V7W2Mo2 (space group C2/m) by PET-OMAD-S (machine-learned potential) (remark: without LO-TO splitting) -> highest zone-center phonon 287 cm-1
B4P3Sb (space group I-42m) by DFT (PBEsol) (remark: doubtful: it relaxed to a cell whose proportions differ from the given one's by over 8%) -> electron effective mass 0.30 m_e
V2Se3SN6Cl4 (space group P1, #1) by rev-vdW-DF2 -> formation energy -0.24 eV/atom
ordered Hf0.5Ti0.5Br3 (space group P-31m, #162) by SCAN (remark: doubtful: it includes the strain energy of another functional's geometry) -> formation energy -1.62 eV/atom
TiTaCr4 intermetallic (space group F-43m, #216), Hf substitutional on Ti, 1 in 4 by r2SCAN meta-GGA -> substitution energy 0.15 eV
ordered K0.6Na0.4I(100) (space group Immm, #71), 9.5 Å film by r2SCAN meta-GGA -> surface energy 0.21 J/m2
copper chromium oxide (CuCr2O4) (space group I41/amd, #141) by DFT (PBEsol) -> density of states within about 0.4 eV of the Fermi level 0.555 states/eV per atom, spin polarisation near the Fermi level 98.22 %, largest spin moment on one atom 2.307 μB [measured: ordered moment 2.61 μB (for Cr, the total of its ferrimagnetic and antiferromagnetic components, at 2 K, by neutron diffraction, on a powder)]
Sc3NiZn2 intermetallic (space group Cmmm, #65), (010) slab, 20.6 Å film by WC (remark: doubtful: it includes the strain energy of another functional's geometry) -> surface energy 1.48 J/m2
scandium zirconium nitride (Sc3Zr5N8) (space group R-3m, #166), O substitutional on N (next to 3 Sc and 3 Zr), 1 in 16 by HSE06 hybrid DFT -> substitution energy -1.66 eV
Bi4Sb2SeTe8, neutral Bi vacancy (next to 2 Se and 4 Te) in a sheet, 30-atom cell by r2SCAN meta-GGA (remark: doubtful: the cell, or its vacuum, may be too small for this result) -> work function 5.42 eV
chromium silicide (Cr3Si4) (space group I4/mmm, #139), (110) slab, 8.5 Å film by DFT (PBEsol) -> density of states within about 0.2 eV of the Fermi level 0.526 states/eV per atom
lead oxide (PbO) (space group P212121, #19), (001) slab, 13.0 Å film by r2SCAN meta-GGA -> calculated band gap 2.04 eV [measured: bulk PbO (phase not stated): band gap 2.8 eV]